Calculated properties

compound, symmetry, system, experiment, functional, remark, result
MgO, Fm-3m, -, -, r2SCANh, -, magnetization M 0.0 μ_B/atom
trigonal barium magnesium phosphide (BaMg2P2), "P-3m1, no. 164", -, -, r2SCAN0, -, ΔE_f -1.2 eV/atom
Y2ZnSi3, Fddd, -, -, DFT-r2SCAN, -, theoretical density 4.78 g/cm^3; signed distance to the hull of all other phases (positive above) 21 meV/atom; cohesive energy E_c 4.65 eV/atom; N(E_F) 0.21 per eV per atom
monoclinic titanium carbide (Ti6C5), "C2/m, no. 12", -, -, DFT-r2SCAN, -, theoretical density 4.72 g/cm^3; signed distance to the hull of all other phases (positive above) -23 meV/atom; cohesive energy E_c 7.00 eV/atom; N(E_F) 0.27 per eV per atom
Au2Bi, Fd-3m, -, volume = 20.87 Å³/atom (diffraction), r2SCAN+D4, -, average volume per atom 21 A^3/atom
cubic Ca3SbP, "Pm-3m, no. 221", -, -, DFT-HSE06, -, theoretical smallest direct gap 1.23 eV; bandgap calculated with spin–orbit coupling (SOC) 1.07 eV
orthorhombic BeCsAsO4, "Pna21, no. 33", -, -, DFT-r2SCAN, -, theoretical density 4.34 g/cm^3; signed distance to the hull of all other phases (positive above) -50 meV/atom; cohesive energy E_c 4.77 eV/atom
orthorhombic dicesium disulfide(101) surface, "Immm, no. 71", -, -, DFT-r2SCAN, -, surface formation energy 0.2 J m-2
BaMg2(PO4)2, P-3, -, -, DFT-r2SCAN, -, magnetization M 0.0 μ_B/atom
tetragonal hafnium tantalum nitride (HfTaN), "P4/nmm, no. 129", -, -, DFT-r2SCAN, -, magnetization M 0.0 μ_B/atom
monoclinic Y3ONS2, "C2/m, no. 12", -, -, DFT-r2SCAN, -, theoretical density 4.41 g/cm^3; signed distance to the hull of all other phases (positive above) 7 meV/atom; cohesive energy E_c 6.39 eV/atom
V4O7, P-1, -, band gap = 0.15 eV, DFT-r2SCAN, -, theoretical energy gap 0.0 eV
LaCo2Ga, Pmma, -, -, DFT-r2SCAN, the magnetic order is undecided, magnetization M 0.0 μ_B/atom
MnFe4Ga, P-1, (10-3) surface, -, DFT-r2SCAN, -, surface formation energy 2.0 J m-2
orthorhombic Sr3GeBr2, "Immm, no. 71", -, -, DFT-HSE06, -, theoretical energy gap 0.5 eV
Rb2KAsF6, Fm-3m, -, -, DFT-r2SCAN, -, shear modulus 13 GPa; elastic modulus 36 GPa
TaReSi, Ima2, -, -, r2SCAN+DMFT at 600 K with a fixed double counting, -, "smaller of the magnetic-ion shares of the valence and conduction band edge states in DMFT, taken as 0 when no gap exists or a wide band sets it 0.00 %"
monoclinic barium rhodium germanide (BaRh2Ge2), "P21/c, no. 14", -, -, DFT-r2SCAN, -, shear modulus 33 GPa; elastic modulus 89 GPa
Mg3Si9B36C, R3m, -, -, DFT-r2SCAN, -, theoretical density 2.51 g/cm^3; signed distance to the hull of all other phases (positive above) -2 meV/atom; cohesive energy E_c 5.80 eV/atom
hexagonal intermetallic Mg3In, "P63/mmc, no. 194", -, -, DFT-r2SCAN, -, shear modulus 13.8 GPa; elastic modulus 37.5 GPa
orthorhombic Hf3AsN, "Cmcm, no. 63", -, -, DFT-r2SCAN, -, magnetization M 0.0 μ_B/atom
orthorhombic yttrium iridium oxide (Y2IrO6), "P212121, no. 19", (001) surface plane, -, DFT-r2SCAN, -, surface formation energy 1.3 J m-2
tetragonal zirconium iron silicide (ZrFe5Si3), "P4/mmm, no. 123", (113) surface plane, -, DFT-r2SCAN, -, electron work function 4.4 eV
Sm2Ru5Ga9, I4/mmm, (103) surface, -, DFT-r2SCAN, -, surface formation energy 1.6 J m-2
Sr2Bi2Se5, P-3m1, -, -, DFT-r2SCAN, -, shear modulus 18 GPa; elastic modulus 43 GPa
perovskite NiCaH3, -, -, -, DFT-r2SCAN, -, theoretical density 3.94 g/cm^3; signed distance to the hull of all other phases (positive above) -22 meV/atom; cohesive energy E_c 3.27 eV/atom; N(E_F) 0.16 per eV per atom
orthorhombic lithium metasilicate, "Cmc21, no. 36", -, formation enthalpy = -2.855 eV/atom (orthorhombic), the RPA on formation and cohesion (on r2SCAN's orbitals), -, E_f (RPA) -2.79 eV/atom; E_coh (RPA) 5.24 eV/atom
eta-Mn3Mo3C, -, -, -, DFT-r2SCAN, -, largest site-resolved magnetic moment 3.10 μB; magnetization 0.37 T; magnitude of the spin polarisation of the Fermi-level density of states 14 %
CuV2O6, P-1, -, -, r2SCAN+U, -, average volume per atom 12 A^3/atom
cubic hafnium vanadium fluoride (HfVF6), "Fm-3m, no. 225", -, -, DFT-HSE06, -, magnetization M 0.0 μ_B/atom
monoclinic Na2Cs2B10O17, "C2/c, no. 15", -, -, DFT-HSE06, -, theoretical smallest direct gap 6.68 eV
Ti3Te2, I4/mmm, (001) surface, -, DFT-r2SCAN, -, surface formation energy 0.1 J m-2